greenockite (cadmium sulphide)
functional: LDA
remark: the highest of several in any direction
LO phonon at Γ: 298 cm⁻¹
lab value: zone-centre LO phonon = 306 cm⁻¹ (wurtzite)

orthorhombic YFeO3 [Pnma]
functional: BLYP
remark: of the electrons alone, at long wavelengths
refractive index: 3.44
birefringence: 0.201
lab value: size of the birefringence = 0.034 (single crystal, n_a - n_b, light along c, wavelengths 1100-1800 nm; later compensator data somewhat smaller, polarization rotation spectrum)

CsBi3Se5 [Pnma]
functional: LAK
formation energy: -0.6 eV/atom

Co2Al5 [P63/mmc]
functional: rVV10
spin moment of Co: 0.00 μB

Pd2ZrGa [Fm-3m]
functional: LDA
volume: 16 Å³/atom

delafossite silver indium oxide
functional: rVV10
formation energy: -1.2 eV/atom

cadmium chromium selenide spinel
functional: BEEF-vdW
isotropic shear modulus: 23.6 GPa
isotropic Young's modulus: 62.7 GPa
isotropic Poisson's ratio: 0.327
elastic constant C11: 81.2 GPa
elastic constant C12: 50.1 GPa
elastic constant C13: 50.1 GPa

Pt2Al3 [P-3m1]
functional: AM05
volume: 16 Å³/atom

AlH3 [R-3c]
functional: r²SCAN+rVV10
lattice constant a: 4.396 Å
lattice constant c: 11.753 Å
lab value: a = 4.449, c = 11.804 Å (powder)

beta-NbPt3
functional: vdW-DF-cx
volume: 15 Å³/atom
lab value: volume = 15.35 Å³/atom (diffraction)

fluorite-type SrCl2 [Fm-3m]
functional: revTPSS
isotropic shear modulus: 14.7 GPa
isotropic Young's modulus: 38.8 GPa
isotropic Poisson's ratio: 0.316
elastic constant C11: 69.4 GPa
elastic constant C12: 18.1 GPa
elastic constant C13: 18.1 GPa
lab value: shear modulus = 14.34 GPa (fluorite, 300 K, Hill average of single-crystal constants, pulse ultrasonic elastic constants), Poisson's ratio = 0.292, C11 = 70.2 GPa, C12 = 17.3 GPa (195 K, ultrasonic pulse echo)

Ba3InS4Cl [I4/mcm]
functional: rVV10
lattice constant a: 8.398 Å
lattice constant c: 14.576 Å
lab value: a = 8.361, c = 14.381 Å (296 K, diffraction)

tungsten (W) [Im-3m]
functional: revPBE+D3
isotropic shear modulus: 168 GPa
isotropic Young's modulus: 431 GPa
isotropic Poisson's ratio: 0.281
elastic constant C11: 561 GPa
elastic constant C12: 211 GPa
elastic constant C13: 211 GPa
lab value: shear modulus = 153 GPa (bcc), Young's modulus = 406 GPa (bcc, 298 K), Poisson's ratio = 0.28 (polycrystal, 295 K), C11 = 523 GPa (bcc, single crystal, 298 K), C12 = 198 GPa (cubic, single crystal, 293 K)

wurtzite aluminum nitride [P63mc]
functional: rev-vdW-DF2
volume: 11 Å³/atom
lab value: volume = 10.43 Å³/atom (diffraction)

AlB2-type MgB2 [P6/mmm]
functional: r²SCAN+rVV10
isotropic shear modulus: 129 GPa
isotropic Young's modulus: 302 GPa
isotropic Poisson's ratio: 0.173
elastic constant C11: 450 GPa
elastic constant C12: 52.9 GPa
elastic constant C13: 34.4 GPa
lab value: shear modulus = 115.3 GPa (ceramic, resonant ultrasound spectroscopy), Young's modulus = 385 GPa (single crystal, 60 mN load, inclusion grains in sintered sample, nanoindentation), Poisson's ratio = 0.183 (ceramic, resonant ultrasound spectroscopy)

bismuth zinc oxyborate (Bi2ZnB2O7) [Pba2]
functional: r²SCAN+D3
static dielectric constant: 19
lab value: static permittivity = 18.3 (orthorhombic, single crystal, 298 K, component eps33, constant stress)